ilmenite-type NbNaO3(10-11) slab, film thickness 17.9 Å
functional: PBE
ionization energy: 6.5 eV

HfTiN2 (P4/mmm), (110) surface, 8.8 Å film
functional: RPBE
remark: doubtful: it includes the strain energy of another functional's geometry
γ_surf: 1.1 J/m²

ordered PbS0.5Se0.5(110) slab (P4/mmm), film thickness 12.0 Å
functional: LAK
electron affinity χ: 3.0 eV

orthorhombic GeSe, atomically thin sheet, 2-layer stack
functional: rev-vdW-DF2
ionization energy: 4.7 eV
measured: GeSe (orthorhombic layered, Pnma): ionisation energy = 5.48 eV (XPS)

WMoSSe3 (P3m1), neutral Mo-on-Se antisite (site 3 of 6), 36-atom cell
functional: rev-vdW-DF2
remark: doubtful: the moment doesn't fit the electron count, so bands are partly filled on this k-mesh
theoretical ε(lowest unoccupied) − ε(highest occupied): 0.000 eV

Nb4TaHfN6 (Pm), neutral antisite Ta on the Nb sublattice (site 1 of 4), supercell size: 24 atoms, reference: pure elements
functional: PBEsol
formation energy E_f: 0.1 eV

GeSi2N4(010) slab (P21/m), film thickness 7.4 Å
functional: PBEsol
electron affinity χ: 4.9 eV

Al3NO3 (R-3m), neutral N-site vacancy, supercell size: 56 atoms, reference: pure elements
functional: r2SCAN+D4
remark: doubtful: it includes the strain energy of another functional's geometry
formation energy E_f: 6.8 eV

ScYN2 (C2/m)
functional: PET-OMat-S+D3(BJ) (machine-learned potential)
VRH shear modulus G: 134.8 GPa
Young's modulus E in the Hill approximation: 321.8 GPa
ν_VRH: 0.194

Sc2AlN3 (P-3m1)
functional: LDA
theoretical band gap: 0.3 eV

Mg3SeTe2 (C2/m)
functional: PBEsol
E_form: -0.9 eV atom⁻¹

InPt4Sb(010) slab (C2/m), film thickness 4.0 Å
functional: PBE
density of states N(E) averaged over approximately EF ± 0.2 eV: 0.526 states/eV per atom

Sb4S3Te3 (Cm), sheet, 1 layer
functional: PBE+D3(BJ)
E_form: -0.1 eV atom⁻¹

BiSbSe3 (R3m), sheet, 2 layers
functional: r²SCAN
theoretical smallest valence-to-conduction band gap at the same k-point: 0.575 eV

AgSc2NaO4(010) slab (C2/m), film thickness 8.0 Å
functional: PBEsol
γ_surf: 1.2 J/m²

tetragonal WSi2, Mo-for-W substitution, (001)-oriented, in-plane biaxial strain of -2.4%, 1 of 9 sites doped
functional: r2SCAN+rVV10
remark: doubtful: it includes the strain energy of another functional's geometry
substitutional energy: -0.5 eV